Calculated properties

Q: What does PBE+U give for Eu₃Al₂P₄ (C2/c)?
A: The average volume per atom is 24.5 Å^3/atom.

Q: What does GGA-PBE give for Ge₃Si₅ (Pm)?
A: The average volume per atom is 21.7 Å^3/atom.

Task: estimate the GFN1-xTB (tight binding) result for CuAgI2 (P-4m2).
Answer: average volume per atom 32.7 Å^3/atom

Task: estimate the r2SCAN meta-GGA result for zinc blende CdS.
Answer: average volume per atom 25.4 Å^3/atom
Experiment gives it a volume of 24.81 Å³/atom (diffraction).

Q: What does GFN1-xTB (tight binding) give for SnGe (I4̄m2) (+2.4% isotropic strain within the (001) plane)?
A: The average volume per atom is 28.9 Å^3/atom.

Q: What does PET-OMat-S (machine-learned potential) give for alpha-NaAlO₂ (uniaxial strain ε = +0.5% along [11̄00])?
A: The average volume per atom is 9.8 Å^3/atom.

Task: estimate the MACE-MPA-0+D3(BJ) (machine-learned potential) result for InGa₂AlO₆ (R3) (ordering with R3 symmetry, 46% of pairs unlike).
Answer: average volume per atom 10.2 Å^3/atom

Q: What does CHGNet 0.3.0 (machine-learned potential) give for double perovskite Ba₂LuNbO₆?
A: The average volume per atom is 15.1 Å^3/atom.

Task: estimate the PET-OMAD-S (machine-learned potential) result for Na₆SiTe (Pmmm).
Answer: average volume per atom 37.2 Å^3/atom

Task: estimate the GGA-PBE result for A15 Cr₃Ge.
Answer: average volume per atom 12.0 Å^3/atom

Q: What does SCAN give for Pb₂HfTiO₆ (P4mm) (-2% isotropic strain within the (001) plane)?
A: The average volume per atom is 13.3 Å^3/atom.

Q: What does GGA-PBE give for SrTiPt₂Ga₂ (Imm2) (P = 0.5 GPa)?
A: The average volume per atom is 19.9 Å^3/atom.

Task: estimate the PET-MAD-S 1.6 (machine-learned potential) result for Sc5Al3N8 (P3m1).
Answer: average volume per atom 12.1 Å^3/atom

Task: estimate the PET-MAD-S 1.6 (machine-learned potential) result for cubic Sr₂MgWO₆ (+2.4% isotropic strain within the (001) plane).
Answer: average volume per atom 12.8 Å^3/atom

Q: What does rigid-ion Morse (force field) give for ZrTi₃O₈ (P2/m)?
A: The average volume per atom is 11.0 Å^3/atom.

Q: What does GGA-PBEsol give for willemite-II Si₃N₄?
A: The average volume per atom is 9.6 Å^3/atom.
In experiments on Si3N4 (P63/m), the volume is 10.42 Å³/atom (diffraction).

Q: What does PBE+D3(BJ) give for 1T-HfS₂ (P3̄m1) (remark: doubtful)?
A: The average volume per atom is 21.5 Å^3/atom.

Task: estimate the GGA-PBEsol result for Sr2ZrRuO6 (I4/m) (-3% biaxial strain in the (001) plane).
Answer: average volume per atom 12.3 Å^3/atom

Q: What does GGA-PBEsol give for MnS₂ (Pnma) (+1.6% isotropic strain within the (001) plane)?
A: The average volume per atom is 15.9 Å^3/atom.
When unstrained MnS2 (Pa-3) is measured, the volume is 18.76 Å³/atom (diffraction).

Q: What does PET-OMAD-S (machine-learned potential) give for L12 Ag3Au (Pm-3m)?
A: The average volume per atom is 16.6 Å^3/atom.

Task: estimate the GGA-PBE result for ZrIr₃B₂ (P6/mmm).
Answer: average volume per atom 13.1 Å^3/atom

Task: estimate the GGA-PBEsol result for wurtzite ZnSe.
Answer: average volume per atom 22.4 Å^3/atom
In experiments on it, the volume is 22.39 Å³/atom (diffraction).

Q: What does r2SCAN meta-GGA give for Ta₂NbN₃ (P6̄2m)?
A: The average volume per atom is 11.4 Å^3/atom.

Q: What does GGA-PBE give for WO3 (Pbca) (+2% uniaxial strain along [001])?
A: The average volume per atom is 14.4 Å^3/atom.
Experimentally, unstrained WO3 (P21/c) has a volume of 13.22 Å³/atom (diffraction).

Q: What does MACE-MPA-0 (machine-learned potential) give for Co₄GeSi₃ (R3)?
A: The average volume per atom is 11.1 Å^3/atom.

Task: estimate the r2SCAN meta-GGA result for PbOSe (P2₁3).
Answer: average volume per atom 19.5 Å^3/atom

Q: What does rigid-ion Morse (force field) give for CaGe₂O₅ (P1̄) (uniaxial strain ε = -1.5% along [010])?
A: The average volume per atom is 11.8 Å^3/atom.
When unstrained CaGe2O5 (P-1) is measured, the volume is 11.35 Å³/atom (diffraction).

Task: estimate the r2SCAN meta-GGA result for SrBaZr₂O₆ (Amm2).
Answer: average volume per atom 14.6 Å^3/atom

Task: estimate the PET-OMat-S (machine-learned potential) result for AgCuCl2 (R-3m) (at 12 GPa).
Answer: average volume per atom 16.2 Å^3/atom

Q: What does GGA-PBEsol give for B1 GaN?
A: The average volume per atom is 9.4 Å^3/atom.
Experiment gives GaN (P63mc) a volume of 11.52 Å³/atom (diffraction).

Task: estimate the GGA-PBEsol result for In₂AlGaN₄ (Cm).
Answer: average volume per atom 13.1 Å^3/atom

Task: estimate the Tersoff (force field) result for 6H-SiC (uniaxial strain ε = +3% along [0001]).
Answer: average volume per atom 10.6 Å^3/atom
Measurements on unstrained SiC (6-layer polytype, P63mc) find a volume of 10.36 Å³/atom (diffraction).